First-principles data

With DFT (PBEsol), we obtain for SnGe9 (space group Imm2) a density of states within about 0.2 eV of the Fermi energy of 0.029 states/eV per atom.
Experimentally, MnPd2Sb (Fm-3m) has a saturation moment per atom of 1.1 μB (powder). With PBE+D2, we obtain for Heusler MnPd2Sb (space group Fm-3m) a total magnetic moment per atom of 1.08 Bohr magnetons per atom.